When Cd3Hg3Se5Te (P3m1) (-1.5% biaxial strain in the (10-10) plane) is calculated with PET-OMat-S (machine-learned potential), the lowest ω_opt(Γ) (< 0 if imaginary) is 14.68 cm^-1.
We ran HSE06 hybrid DFT on YRbSe₂ (R3̄m) (in the RbScSe₂ lattice) and found that its calculated band gap Eg is 2.44 eV.
We ran r2SCAN meta-GGA on PdPtNi₂V₂ (Pmm2) (under biaxial strain of -1.5% in the (100) plane) and found that its maximum distance from Pd to its first-shell neighbors is 2.707 angstrom and its relative change in the (100) interplanar spacing is 1.538 %.
We ran r2SCAN meta-GGA on tetragonal tungsten trioxide (P4/ncc) (under biaxial strain of +2% in the (001) plane) (remark: doubtful) and found that its minimum first-shell distance around O is 1.742 angstrom.
We ran r2SCANh on ordered In₀.₆Al₀.₄P₀.₆As₀.₄ (Imm2) (under biaxial strain of +2% in the (001) plane) and found that its calculated minimum direct band gap is 1.706 eV.
When Co₃Ni₂Cu (P4/mmm) is calculated with r2SCAN meta-GGA, the magnetization M is 1.16 μB per atom.
When ordered MgMnSe₀.₅Te₁.₅ (P4̄m2) (in the Mg₂Zn₂SeTe₃ lattice) is calculated with HLE16, the calculated band gap Eg is 1.91 eV.
We ran r2SCAN meta-GGA on Zn₂InMgCa (F222) and found that its density of electronic states g(E) within roughly 0.4 eV on either side of the Fermi level is 0.448 states/eV per atom, its ω_max(Γ) of the simulation cell is 252.6 cm^-1 and its alloy formation enthalpy from the I4/mmm parent compounds CaMg₂Zn₂ and CaIn₂Zn₂ is -37.33 meV per atom.
We ran MACE-MPA-0 (machine-learned potential) on ordered Cd₀.₂₅Zn₀.₇₅Se₀.₇₅Te₀.₂₅ (Cm) (ε_[001] = +1.5%, uniaxial) and found that its volume is 26.9 Å³/atom.
We ran PET-OMat-S (machine-learned potential) on FeTa₅ (P4/mmm) and found that its volume is 17.0 Å³/atom.
We ran PET-OMat-S (machine-learned potential) on D019 Mn₃Ge (under biaxial strain of +1.2% in the (112̄0) plane) and found that its lowest ω_opt(Γ) (< 0 if imaginary) is 89.57 cm^-1.
In experiments on SiSe2 (Ibam), the highest zone-centre phonon is 515 cm⁻¹ (bulk chain structure of edge-sharing tetrahedra, Raman). We ran r2SCAN+D3(BJ) on silicon diselenide (Ibam) (remark: doubtful: it relaxed to a cell whose proportions differ from the given one's by over 8%; without LO-TO splitting) and found that its top zone-centre optical mode is 508 cm^-1.
We ran r2SCAN meta-GGA on SnMgNa₂Se₄ (I4̄) (at 2 GPa) and found that its calculated band gap Eg is 2.16 eV.
We ran SevenNet-l3i5 (machine-learned potential) on ordered Ge₀.₂₅Si₀.₇₅ (Pmma) (ε_[100] = +1%, uniaxial) and found that its volume is 21.3 Å³/atom.
When MgCd4Se2Te3 (R3m) (at 4 GPa) is calculated with HSE06 hybrid DFT, the volume is 29.9 Å³/atom.
When HgLi₂SiS₃Se (Cm) is calculated with MACE-MPA-0 (machine-learned potential), the formation energy from the elements is -0.81 eV/atom.
We ran r2SCAN+D3(BJ)-ATM on Ca₂BeO₃ (Imm2) and found that its lowest ω_opt(Γ) (< 0 if imaginary) is -186.3 cm^-1, its average electronic part of the relative permittivity is 3.686 and its mean long-wavelength refractive index is 1.920.
When Ti₅Rh₄Pt (P4/mmm) is calculated with HSE06 hybrid DFT, the volume is 14.8 Å³/atom.
When ordered Na₂LiP₀.₅Sb₀.₅ (Amm2) is calculated with r2SCAN meta-GGA, the volume is 23.9 Å³/atom.
We ran r2SCANh on Ba₃As₂P₄N₈O₆ (P1̄) (ε_[001] = -1.2%, uniaxial) and found that its calculated minimum direct band gap is 5.252 eV, its energy relative to the unstrained structure is 1.031 meV per atom and its uniaxial tensile stress (negative in compression) is -2.012 GPa.
When CoIrW₂ (I4/mmm) is calculated with HSE06 hybrid DFT, the formation energy from the elements is 0.06 eV/atom.
We ran r2SCAN meta-GGA on ZnSr₂BaSi₂O₈ (P3̄m1) (under biaxial strain of -1.5% in the (112̄0) plane) and found that its lowest ω_opt(Γ) (< 0 if imaginary) is 39.73 cm^-1, its average electronic part of the relative permittivity is 3.281 and its mean long-wavelength refractive index is 1.812.
When Mn2CoAl (F-43m) is calculated with mBJ, the largest local magnetic moment (spin contribution) is 3.320 μB.
We ran optB88-vdW on SrNaAs (F4̄3m) and found that its lowest ω_opt(Γ) (< 0 if imaginary) is 156.4 cm^-1.
When TiCu2Al (Fm-3m) is measured, the volume is 13.66 Å³/atom (diffraction). When TiCu2Al (P4/mmm) is calculated with vdW-DF3-opt1, the volume is 13.5 Å³/atom.
We ran MACE-MPA-0 (machine-learned potential) on Rb₂HOCl (P2₁/m) and found that its GH is 7.75 GPa, its Hill-averaged Young's modulus is 19.77 GPa, its ν_VRH is 0.276, its vL (polycrystal) is 2.935 km/s, its isotropic aggregate VS is 1.633 km/s and its θD from elastic constants is 183.9 K.
When CdPb₆STe₆ (R3m) (under biaxial strain of +1.5% in the (0001) plane) is calculated with HSE06 hybrid DFT, the cell parameter a is 4.577 angstrom, the cell length c is 75.93 angstrom, the density ρ is 7.788 g cm⁻³, the average nearest-neighbour interatomic distance is 3.173 angstrom, the minimum first-shell distance around Pb is 3.051 angstrom and the maximum distance from Pb to its first-shell neighbors is 3.268 angstrom.
Measurements on CuLaO3 (R-3c) find a volume of 11.54 Å³/atom (diffraction). When CuLaO₃ (R3̄c) is calculated with mBEEF, the volume is 11.6 Å³/atom.
We ran CHGNet 0.3.0 (machine-learned potential) on face-centered cubic silver (under uniaxial strain of +1.6% in the [111] direction, other dimensions fixed) and found that its energy relative to the unstrained structure is 1.548 meV per atom and its uniaxial tensile stress (negative in compression) is 1.714 GPa.
We ran r2SCAN meta-GGA on AlPdO₂ (P6₃/mmc) and found that its phonon contribution to the basal-plane electrical resistivity at room temperature is 2.733 micro-ohm cm, its c-axis ρe-ph at room temperature is 58.59 micro-ohm cm, its electron-phonon coupling parameter is 0.065 and its electronic mean free path at room temperature is 59.68 nm.
We ran DFT (PBEsol) on Mo₂TiTaP₄ (Pmm2) and found that its bulk modulus K is 207 GPa.
When Y3As2Bi (P-3m1) (-1.6% biaxial strain in the (0001) plane) is calculated with PET-OMat-S (machine-learned potential), the energy relative to the unstrained structure is 4.224 meV per atom and the average in-plane stress (tensile positive) is -1.565 GPa.